First-principles data

Crystal  Symmetry  Theory  Atomic volume [Å3/atom]  measured
BaPdP  P-6m2, No. 187  DFT (r2SCAN)  24.4  -
ScInF₆  Fm3̄m  DFT (r2SCAN)  17.0  -
Ta$_{2}$WOs  Fm-3m, No. 225  DFT (r2SCAN)  16.3  -
ZrTiGa  P6$_{3}$/mmc, No. 194  DFT (r2SCAN)  17.9  -
RaAu  Cmcm  DFT-PBEsol  34.2  -
Na2PdBr6  P-31m  r²SCAN+rVV10  27.3  -
Na$_{3}$Hg  P6$_{3}$/mmc, No. 194  r²SCAN+rVV10  29.4  -
Sr$_{4}$Ge$_{4}$SeS$_{7}$  P2$_{1}$, No. 4  r²SCAN+rVV10  23.9  -
Rb7Au3W2O8  P-3m1  r²SCAN+rVV10  24.9  -
MgZn2-type ZrRe$_{2}$  -  DFT (r2SCAN)  17.4  -
Cr2AlC MAX phase  P63/mmc  DFT (r2SCAN)  11.3  -
KNa2HS2  P63mc  DFT (r2SCAN)  23.3  -
YbPtSn  P-62m, No. 189  DFT (r2SCAN)  21.5  -
Ti$_{3}$Mo$_{2}$  I4/mmm, No. 139  DFT (r2SCAN)  16.2  -
RbTe  P6$_{3}$/mmc, No. 194  DFT-PBE  47.2  -
Sr$_{2}$PtH$_{4}$  I4/mmm, No. 139  DFT-PBEsol  15.5  -
Ti$_{2}$PoO$_{6}$  P-31m, No. 162  hybrid DFT (HSE06)  11.8  -
Ag$_{2}$CuAsS$_{4}$  Pc, No. 7  DFT (r2SCAN)  21.0  -
LaCuSnH  P-3m1, No. 164  DFT (r2SCAN)  19.1  -
Ti$_{2}$SnB  P6$_{3}$/mmc, No. 194  DFT (r2SCAN)  16.0  -
orthorhombic nickel monogermanide  Pnma, No. 62  DFT (r2SCAN)  13.3  volume = 13.40 Å³/atom (diffraction)
Zr$_{6}$RhPb$_{2}$  P-62m, No. 189  DFT (r2SCAN)  22.5  -
KBrCl2  Pbca  r²SCAN+rVV10  29.1  -
BeGeN2  P-4m2  hybrid DFT (HSE06)  9.1  -
bismuth tetrathiophosphate  P-1, No. 2  r²SCAN+D4  24.7  BiPS4 (Ibca): volume = 24.13 Å³/atom (diffraction)
Ba$_{2}$NBr  R-3m, No. 166  r²SCAN+rVV10  28.8  -
Ti$_{3}$Ru$_{2}$CuSb$_{3}$  Imm2, No. 44  DFT (r2SCAN)  18.8  -
Pt3Tl2Pb  P6/mmm  r²SCAN+rVV10  21.9  -
Ga$_{2}$Si$_{2}$O$_{7}$  C2/m, No. 12  DFT (r2SCAN)  10.4  -
ScBC  P-6m2, No. 187  r²SCAN+rVV10  8.9  -
Na$_{2}$Nb$_{4}$O$_{11}$  R3c, No. 161  DFT (r2SCAN)  12.1  Na2Nb4O11 (C2/c): volume = 12.01 Å³/atom (diffraction)
Rb2ZrBr6  Fm-3m  r²SCAN+rVV10  33.1  -